Simulation summary

ordered Sn0.125Si0.875 in P-43m | PET-OMAD-S (machine-learned potential) | Vickers hardness (empirical model) 6.238 GPa | polycrystalline P-wave velocity 6.660 km/s | transverse sound velocity v_t of the polycrystalline aggregate 3.689 km/s | θ_D from the mean sound velocity 439.6 K
AsI3 in R-3 | r2SCAN+D3(BJ) (remark: without LO-TO splitting) | highest-frequency Γ mode without LO–TO splitting 206 cm-1 [experiment: highest zone-centre phonon 216 cm⁻¹ (solid-state vibrational spectra)]
ordered Ta0.5Nb0.5N in P-6m2 | r2SCAN | electronic DOS in a window of about ±0.2 eV centered on the Fermi energy 0.167 states/eV per atom | mean Fermi velocity ⟨v_F⟩ 4.315 10⁵ m/s
CrN in P-6m2, on the lattice of WN | WC | electronic DOS in a window of about ±0.2 eV centered on the Fermi energy 0.950 states/eV per atom | mean Fermi velocity ⟨v_F⟩ 2.274 10⁵ m/s | degree of spin polarisation around E_F 50.75 % | largest local spin magnetic moment μ_spin 0.875 Bohr magnetons [experiment: unstrained CrN (phase not stated): ordered moment 2.36 μB (for Cr, 4.2 K, low-temperature distorted phase, neutron diffraction)]
Au3Cu5Sb8 in P-3m1, +1% biaxial strain in the (0001) plane | MACE-MPA-0 (machine-learned potential) | volume per atom 22 Å³/atom
AlGaInAs3 in P3m1 | HSEsol | computed energy band gap 1.0 eV
HgPbSe2 in R-3m | LAK | computed energy band gap 0.2 eV
wurtzite CdTe in P63mc, +1% uniaxial strain along [1-100] | PBE | total energy per atom referenced to zero strain 0.433 meV atom⁻¹ | uniaxial tensile stress (negative in compression) 0.382 GPa
Cs2AgGaCl6 in P-3m1, +2.4% uniaxial strain along [0001], other dimensions held | SevenNet-l3i5+D3(BJ) (machine-learned potential) | total energy per atom referenced to zero strain 1.798 meV atom⁻¹ | uniaxial tensile stress (negative in compression) 0.810 GPa
HfGeO4 in I-4m2, at 6 GPa | PBEsol | minimum optical phonon frequency ω_min at the Γ point (imaginary modes negative) 149.1 cm-1
MoNb3S8 in Pmm2, +2% uniaxial strain along [001] | rev-vdW-DF2 | total energy per atom referenced to zero strain 3.654 meV atom⁻¹ | uniaxial tensile stress (negative in compression) 3.309 GPa
AlInPAs in P3m1 | PET-OMAD-S (machine-learned potential) | volume per atom 24 Å³/atom
CaCu5-type Co5La | SevenNet-0 (machine-learned potential) | volume per atom 15 Å³/atom [experiment: volume 14.96 Å³/atom (diffraction)]
WSe3 in P4/nmm | rev-vdW-DF2 | computed energy band gap 0.0 eV
PtSb4 in Ccce | LDA | density 9.366 g/cm³ | average nearest-neighbor distance 2.786 Å | unit cell dimension a 6.297 Å | lattice constant b 12.02 Å | c-axis lattice parameter 6.392 Å | Sb-site bond length averaged over the 2 nearest neighbours 2.813 Å
rock salt PbS, +1.5% uniaxial strain along [001], other dimensions held | GW (G0W0 from PBE) | computed min. direct gap 0.680 eV [experiment: unstrained PbS (rocksalt, Fm-3m): smallest direct gap 0.41 eV (300 K)]
SnAlAu2 in P-6m2, -2.25% uniaxial strain along [0001] | PBEsol | unit cell dimension a 4.132 Å | c-axis lattice parameter 5.447 Å | density 11.13 g/cm³ | average nearest-neighbor distance 2.689 Å | minimum first-shell coordination distance d_min of Sn 2.770 Å | d_max from Sn to its first coordination shell 2.770 Å
V3SiO8 in I222 | PBE+U | formation energy -2.5 eV per atom
Cd2SeTe in P-4m2 | PBE+D4 | minimum optical phonon frequency ω_min at the Γ point (imaginary modes negative) 33.53 cm-1
ordered Hf0.5Zr0.5 in P-6m2 | PBEsol | electronic DOS in a window of about ±0.2 eV centered on the Fermi energy 0.908 states/eV per atom | mean Fermi velocity ⟨v_F⟩ 3.290 10⁵ m/s
Mg5S2Se2Te in R3m | PBEsol | orientationally averaged effective hole mass (harmonic average) 0.463 m₀
TaLiO3 in Pnma | PBE | computed energy band gap 2.5 eV [experiment: TaLiO3 (R3c): band gap 4.7 eV]
MnNbC in Pnc2, +2.4% uniaxial strain along [001] | PBEsol | unit cell dimension a 5.065 Å | lattice constant b 4.593 Å | c-axis lattice parameter 6.061 Å | density 7.531 g/cm³ | average nearest-neighbor distance 2.046 Å | minimum first-shell coordination distance d_min of C 2.033 Å
spinel Al2CdO4, -0.8% uniaxial strain along [001] | GLLB-SC (remark: doubtful) | orientationally averaged effective hole mass (harmonic average) 0.899 m₀
GeSi2 in C2/c | PBE | orientationally averaged effective hole mass (harmonic average) 0.197 m₀
Cs2Ge2Cl3Br3 in P-4m2 | HSE06@PBE | computed energy band gap 1.6 eV
TiPBr in P-6m2 | rVV10 | volume per atom 23 Å³/atom
NbTe2 in P63/mmc | LDA (VWN) | electronic DOS in a window of about ±0.2 eV centered on the Fermi energy 0.823 states/eV per atom
Sn4As3 in R-3m | PET-OMat-S (machine-learned potential) | formation energy -0.1 eV per atom
Hg3S2Se in P3m1, at 3 GPa | Stillinger-Weber (force field) | bulk modulus B_0 72 GPa
Co8NbTa2Ti in R3m, +1.6% uniaxial strain along [0001] | PBEsol | computed energy band gap 0.0 eV
ZnSiN2 in P3m1 | r2SCAN | m_e* 0.26 m₀